DFT results

formula	symmetry	system	method	remark	result	measured
LiSrAlF6	P312	-	PBEsol	without LO-TO splitting	highest-frequency Γ mode without LO–TO splitting 582 cm-1	-
wurtzite ZnO	P6₃mc	ε_biax = +1.5% in the (112̄0) plane	HSE06@PBE	-	calculated energy band gap 2.34 eV	unstrained ZnO (P63mc): band gap = 3.37 eV (300 K)
rock-salt SnS	-	-	PET-MAD-S 1.6 (machine-learned potential)	-	volume 24.7 Å^3/atom	volume = 24.39 Å³/atom (diffraction)
GeSi7C7Sn	P3m1	+1% uniaxial strain along [0001], other dimensions held	PBEsol	-	average DOS within approximately ±0.4 eV of the Fermi level 0.145 states/eV per atom; total energy per atom referenced to zero strain 1.561 meV/atom; uniaxial stress (tension positive) 4.200 GPa	-
Ga₂AlSb₃	I4̄m2	-	PBEsol	-	Hill shear modulus 30.37 GPa; Young's modulus (Voigt–Reuss–Hill average) 76.36 GPa; elastic modulus C11 98.14 GPa; elastic modulus C12 20.76 GPa; elastic modulus C13 38.23 GPa	-
InBSbAs	P3m1	-	LDA	-	average DOS within approximately ±0.2 eV of the Fermi level 0.415 states/eV per atom; Fermi velocity averaged over the Fermi surface 7.428 10⁵ m/s	-
AgInTe₂	P4̄m2	-	rev-vdW-DF2	without LO-TO splitting	highest-frequency Γ mode without LO–TO splitting 166 cm-1	AgInTe2 (I-42d): highest zone-centre phonon = 168 cm⁻¹ (far-infrared reflectivity)
BaPbSn₂O₆	P4/mmm	-0.8% uniaxial strain parallel to [110]	r2SCAN	-	a-axis length 4.098 Å; c lattice constant 8.227 Å; ρ 8.151 g/cc; mean nearest-neighbor separation 2.215 Å; minimum first-shell distance around O 2.037 Å; longest center-to-vertex distance in the O coordination polyhedron 2.076 Å	-
BaSr₂Hf₃O₉	P4/mmm	-	SevenNet-l3i5 (machine-learned potential)	-	min. optical phonon freq. at Γ (imag. as negative) 19.62 cm-1	-
Pt₂Ir₂GeSi₃	Pm	-	PBEsol	-	average DOS within approximately ±0.2 eV of the Fermi level 0.137 states/eV per atom	-
LaZnPO	P4/nmm	ε_biax = -0.5% in the (100) plane	PBE	-	c lattice constant 8.907 Å; ρ 5.740 g/cc; mean nearest-neighbor separation 2.428 Å; minimum first-shell distance around O 2.367 Å; longest center-to-vertex distance in the O coordination polyhedron 2.376 Å; lattice strain perpendicular to the (100) planes 0.244 %	unstrained LaZnPO (P4/nmm): a = 4.04, c = 8.908 Å (powder)
Y₂O₃	Pbcn	-	PBE	-	volume 14.3 Å^3/atom	Y2O3 (Ia-3): volume = 14.89 Å³/atom (diffraction)
CoIn₂MnO₆	P2₁/c	-	r2SCAN	-	largest on-site spin moment 3.080 μB	-
epsilon-FeSi	-	-	GW (G0W0 from PBE)	doubtful: the step to a band edge, which was taken from another method's bands, may not hold here	calculated energy band gap 0.16 eV	band gap = 0.06 eV (ε, B20)
ZrSnO₄	P4̄m2	-	PBEsol	doubtful: it includes the strain energy of another functional's geometry	E_f -2.52 eV per atom	-
CsBe2BO3F2	R32	-	PBE	-	static relative permittivity 5.3	-
Cu₂CoSnSe₄	Fmm2	-3% uniaxial strain parallel to [001]	PBEsol	-	average DOS within approximately ±0.4 eV of the Fermi level 0.499 states/eV per atom; largest on-site spin moment 1.761 μB; total energy per atom referenced to zero strain 2.307 meV/atom; uniaxial stress (tension positive) -1.060 GPa	-
3R-GaSe	-	ε_biax = +2% in the (0001) plane	PBE+D3(BJ)	-	hole eff. mass (directional harmonic avg.) 0.119 m_0; total energy per atom referenced to zero strain 5.984 meV/atom; mean in-plane stress σ∥ (positive = tensile) 2.007 GPa	GaSe (phase not stated): hole mass = 0.5 m_e (density-of-states, approximate value, p-type, Hall constant)
Co₃Mn₂S₂	R3̄m	ε_biax = -3% in the (0001) plane	PBEsol	-	volume 12.0 Å^3/atom	-
Mo₅Ge₃	I4/mcm	ε_biax = +1.6% in the (001) plane	PBE	-	average DOS within approximately ±0.4 eV of the Fermi level 0.679 states/eV per atom; total energy per atom referenced to zero strain 9.854 meV/atom; mean in-plane stress σ∥ (positive = tensile) 6.278 GPa	-
LiInO₂	R3̄m	-0.75% uniaxial strain parallel to [0001]	PBE	-	calculated minimum direct band gap 2.609 eV	-
Hf₃ZrO₈	P4̄2m	ε_biax = +1% in the (001) plane	GLLB-SC	-	calculated minimum direct band gap 7.382 eV	-
CaBr₂	P3̄m1	-	HSE06	-	calculated energy band gap 5.73 eV	-
Cr₃SiP	P4̄2₁m	-	MACE-MPA-0 (machine-learned potential)	without LO-TO splitting	highest-frequency Γ mode without LO–TO splitting 405 cm-1	-
Mo3S4Se2	-	sheet, -0.5% biaxial strain in its plane	LDA	-	min. optical phonon freq. at Γ (imag. as negative) 115.1 cm-1	-
Sr₂GaBiO₆	Fm3̄m	-	PW91	-	calculated energy band gap 0.00 eV	-
TaNbP₂	Pmm2	Pmm2 configuration, 12% heteroatomic pairs	PET-OMAD-S (machine-learned potential)	-	E_f -1.07 eV per atom	-
TeSe5	C2	+1.5% biaxial strain in the (010) plane, other dimensions held	PBEsol	-	total energy per atom referenced to zero strain 3.003 meV/atom; mean in-plane stress σ∥ (positive = tensile) 1.309 GPa	-
SnSi2Ge3	P3m1	+3% biaxial strain in the (0001) plane	GFN1-xTB (tight binding)	-	total energy per atom referenced to zero strain 16.73 meV/atom; mean in-plane stress σ∥ (positive = tensile) 3.420 GPa	-
In4GaP3Sb2	Cm	-	PBEsol+D3(BJ)	-	volume 27.1 Å^3/atom	-
In₄SeS₃	Pm	-	WC	-	hole eff. mass (directional harmonic avg.) 0.305 m_0	-
HfZr₃S₈	I4̄2m	pressurized to 1 GPa	GFN1-xTB (tight binding)	-	volume 20.7 Å^3/atom	-